formula; space group; case; functional; remark; result; lab value
MgEu; Pm-3m, #221; -; DFT-r2SCAN; -; "mean Fermi speed 2.655 10⁵ m/s; highest spin magnetic moment among all atomic sites 6.561 Bohr magnetons"; -
Ti2TaCo3; Cm, #8; -; DFT-PBEsol; -; mean atomic volume 13.1 Å³/atom; -
BaMnSb2; I4/mmm, #139; +3% equibiaxial strain in (001); DFT (LDA); -; highest spin magnetic moment among all atomic sites 3.650 Bohr magnetons; BaMnSb2 (I4/mmm): ordered moment 3.95 μB (for Mn, at 4 K, by neutron diffraction, on a single crystal)
Co2Ni6Si3Ge; P3m1; -; rSCAN; -; N(E) within ~0.4 eV of EF 0.610 states/eV per atom; -
In6N5P; P3m1; -; DFT (LDA); doubtful: it includes the strain energy of another functional's geometry; heat of formation -0.12 eV atom⁻¹; -
FeLa2BiO6; R-3, #148; -0.8% axial strain in the [1-100] direction; DFT-PBE; -; net magnetic moment μ 0.50 μB/atom; -
ordered Hf0.5Ti0.5Cl4; P2, #3; -1.5% axial strain in the [001] direction; optB88-vdW; -; "strain energy 0.339 meV/atom; axial stress under uniaxial loading (tensile positive) -0.292 GPa"; -
ordered In0.25Ga0.75N; Pm, #6; -; GLLB-SC; -; theoretical Eg^dir 1.724 eV; In0.25Ga0.75N (alloy, wurtzite, P63mc): band gap 2.71 eV (film, spectroscopic ellipsometry)
β-zirconium; Im-3m, #229; -; DFT-r2SCAN; -; "N(E) within ~0.2 eV of EF 1.777 states/eV per atom; mean Fermi speed 4.098 10⁵ m/s; total energy with respect to the P6/mmm structure 133.9 meV/atom"; -
Sr2HfZrO6; P4/m, #83; in the Sr2HfTiO6 lattice; DFT-r2SCAN; -; me* 0.50 m_e; -
GeSiO4; Cc; +2% biaxial strain in the (100) plane, other dimensions held; DFT-r2SCAN; -; theoretical energy band gap 5.25 eV; -
Ge3Si3N8; P-6; +1% biaxial strain in the (0001) plane; PET-OMAD-S (machine-learned potential); -; "strain energy 3.161 meV/atom; average in-plane stress (tensile positive) 4.410 GPa"; -
ordered ZnS0.5Se0.5; P3m1, #156; -1.5% axial strain in the [11-20] direction; DFT-PBE; -; average lateral strain 0.408 %; -
cubic magnesium stannide; -; in the Mg2Pb lattice; DFT-PBEsol; -; "isotropic aggregate VP 4.527 km s⁻¹; polycrystalline shear wave velocity 2.725 km s⁻¹; elastic Debye temperature θD 300.7 K"; unstrained Mg2Sn (Fm-3m): Debye temperature 240 K (300 K)
wurtzite mercury telluride; P63mc, #186; -1.2% equibiaxial strain in (11-20); Stillinger-Weber (force field); -; softest optical mode frequency at q = 0 (negative if unstable) 37.48 cm^-1; -
ordered MgS0.8Te0.2; I-4m2, #119; -; PET-OMat-S (machine-learned potential); -; "elastic tensor component C44 22.55 GPa; Poisson's ratio (Hill) 0.340; isotropic aggregate VP 5.365 km s⁻¹; polycrystalline shear wave velocity 2.639 km s⁻¹; elastic Debye temperature θD 301.4 K"; -
ordered Cd0.75Zn0.25S; P-43m, #215; in the Cd3ZnSe4 lattice; DFT (LDA); -; "Voigt–Reuss–Hill shear modulus 23.26 GPa; polycrystalline Young's modulus (Hill) 57.71 GPa; elastic tensor component C11 57.84 GPa; elastic tensor component C12 26.69 GPa; elastic tensor component C44 30.43 GPa"; -
TmSb (thulium antimonide); F-43m, #216; -; DFT-PBE; -; "density 5.574 g/cm³; mean nearest-neighbour distance 3.041 Å; lattice constant a 7.023 Å; shortest interatomic distance involving Tm 3.041 Å"; -
Na3BN2; P21/c, #14; +0.8% equibiaxial strain in (100); DFT-r2SCAN; -; mh* (harmonic average over directions) 3.472 m_e; -
TiMo; Cmmm, #65; under uniaxial strain of +3% in the [001] direction, other dimensions fixed; MACE-MPA-0 (machine-learned potential); without LO-TO splitting; top zone-centre optical mode 202 cm^-1; -
RbV2F7; Cmmm; -; PBE+U; -; highest spin magnetic moment among all atomic sites 1.910 Bohr magnetons; -
TiNbO4; Pmn21, #31; -; DFT-PBE; -; mean atomic volume 11.4 Å³/atom; -
HfWSbP; Imm2; +2.4% biaxial strain in the (001) plane; DFT-r2SCAN; -; N(E) within ~0.2 eV of EF 0.166 states/eV per atom; -
L12 Pt3Sn; Pm-3m; -2.25% biaxial strain in the (110) plane, other dimensions held; PET-OMAD-S (machine-learned potential); -; "strain energy 24.25 meV/atom; average in-plane stress (tensile positive) -11.49 GPa"; -